Simulation summary

We ran DFT-LDA on Ta2Pd [Fmmm] and found that its volume is 16.1 Å³/atom. We ran DFT (r2SCAN) on TlAuI2 [C2/m] (ε_[001] = -1%, uniaxial) and found that its lowest optical phonon at the zone centre (negative if imaginary) is 26.50 cm⁻¹, its mean electronic relative permittivity is 5.113 and its long-wavelength refractive index (mean over directions) is 2.261. We ran hybrid DFT (HSE06) on In4Al2NSbAs4 [Pm] (+1% uniaxial strain along [100]) and found that its energy relative to the unstrained cell is 0.690 meV/atom and its uniaxial stress, positive in tension is 0.849 GPa. When RuIr2 [I4/mmm] is calculated with DFT-LDA, the density of states within about 0.2 eV of the Fermi level is 0.842 states/eV per atom and the mean Fermi velocity is 6.444 10⁵ m/s. We ran BLYP on zinc-blende BeS [F-43m] (+1% biaxial strain in the (110) plane) and found that its calculated band gap is 3.35 eV. Experiment gives unstrained BeS (F-43m) a band gap of 5.5 eV. We ran r2SCAN+SOC on Ti3C2Ge [P63/mmc] and found that its volume is 12.3 Å³/atom. We ran hybrid DFT (HSE06) on Sn2GePb5 [Cmm2] (remark: without LO-TO splitting) and found that its highest zone-center phonon is 189 cm-1. We ran DFT (r2SCAN) on chalcopyrite MgGeP2 (shear strain of +2.25% between the [100] and [001] directions) and found that its lowest optical phonon at the zone centre (negative if imaginary) is 114.8 cm⁻¹. We ran DFT (r2SCAN) on Rb2Li2SeTe [P4mm] and found that its electron effective mass is 0.28 m_e. We ran DFT (PBEsol) on Cd7S2Se2Te3 [R3m] and found that its volume is 29.6 Å³/atom. When CuPtF6 [R-3] (ε_[0001] = +1%, uniaxial) is calculated with hybrid DFT (HSE06), the magnetic moment is 0.12 μB/atom. When Cd3S2Se [R3m] is calculated with DFT (r2SCAN), the density is 5.014 g/cm³, the mean distance to the nearest neighbour is 2.563 Å, the lattice constant a is 4.219 Å, the lattice constant c is 30.96 Å and the mean distance from the Cd site to its 4 nearest neighbours is 2.583 Å. When body-centered cubic Na (-2.25% (111) biaxial strain) is calculated with hybrid DFT (HSE06) (remark: doubtful: the k-mesh, or the interpolation on it, may be too coarse), the volume is 36.2 Å³/atom. In experiments on unstrained Na (Im-3m), the volume is 37.98 Å³/atom (78 K, diffraction). When Sn2O3 [C2/m] ((001) biaxial strain, ε∥ = +2%, ε⊥ = 0) is calculated with HSE06+D3(BJ), the lowest optical phonon at the zone centre (negative if imaginary) is 65.57 cm⁻¹. When YV2Sn2 [I4/mmm] (lattice parameters set to YV2Ge2 values) is calculated with hybrid DFT (HSE06) (remark: without LO-TO splitting), the highest zone-center phonon is 369 cm-1. We ran DFT (r2SCAN) on η-AuSn4 [Ccce] (under uniaxial strain of +3% in the [100] direction, other dimensions fixed) (remark: doubtful) and found that its energy relative to the unstrained cell is 6.472 meV/atom. We ran DFT (PBEsol) on LaAg2SnGe [I4mm] (remark: without LO-TO splitting) and found that its highest zone-center phonon is 225 cm-1. We ran DFT (r2SCAN) on Ni4Zn3Al [I4/mmm] (at 7.5 GPa) and found that its volume is 11.2 Å³/atom. We ran r2SCAN+SOC on SrLaAg2As2 [P-3m1] and found that its formation energy is -0.92 eV/atom. We ran optB86b-vdW on Mg2LaHg2 [Fmmm] and found that its density of states within about 0.4 eV of the Fermi level is 0.712 states/eV per atom. When NaScTe2 [P-3m1] is calculated with DFT (PBEsol) (remark: doubtful), the mean electronic relative permittivity is 10.19 and the long-wavelength refractive index (mean over directions) is 3.192. When ordered Al0.75Ga0.25 [Pm-3m] is calculated with PET-OMAD-S (machine-learned potential), the volume is 16.3 Å³/atom. We ran hybrid DFT (HSE06) on InLaPt4 [F-43m] and found that its density of states within about 0.2 eV of the Fermi level is 0.371 states/eV per atom. When Sr2LuPO6 [Fm-3m] is calculated with DFT (PBEsol), the shear modulus (Hill average) is 102.5 GPa, the Young's modulus (Hill average) is 258.0 GPa, the Poisson's ratio (Hill average) is 0.258, the longitudinal speed of sound in a polycrystal is 6.792 km/s and the transverse speed of sound in a polycrystal is 3.880 km/s. We ran r2SCAN+rVV10 on In3B2P3As2 [Imm2] (remark: doubtful: the gap is so narrow that the bands may be inverted) and found that its hole mass (harmonic mean over directions) is 0.129 m_e. When Ta3Nb3Ru2 [I4mm] is calculated with r2SCAN+SOC, the formation energy is -0.26 eV/atom. We ran N12 on CaAl2B2O7 [R32] and found that its calculated smallest direct gap is 5.308 eV. We ran DFT (PBEsol) on Ba2SrPbS4 [P2/m] (lattice parameters set to Ba2SrPbSe4 values) and found that its lowest optical phonon at the zone centre (negative if imaginary) is -25.42 cm⁻¹, its mean electronic relative permittivity is 5.927 and its long-wavelength refractive index (mean over directions) is 2.434. When Mn2CoZn [P4mm] (at 10 GPa) is calculated with DFT (r2SCAN), the magnetic moment is 1.76 μB/atom. We ran hybrid DFT (HSE06) on PtPdSi [F-43m] and found that its calculated band gap is 0.00 eV. We ran DFT (PBEsol) on Yb2Ag3RuSi4 [C222] and found that its longitudinal speed of sound in a polycrystal is 4.615 km/s, its transverse speed of sound in a polycrystal is 2.476 km/s and its elastic Debye temperature is 318.0 K. We ran hybrid DFT (HSE06) on NaLiCdO2 [C2/m] (+1.5% (001) biaxial strain) (remark: without LO-TO splitting) and found that its highest zone-center phonon is 554 cm-1.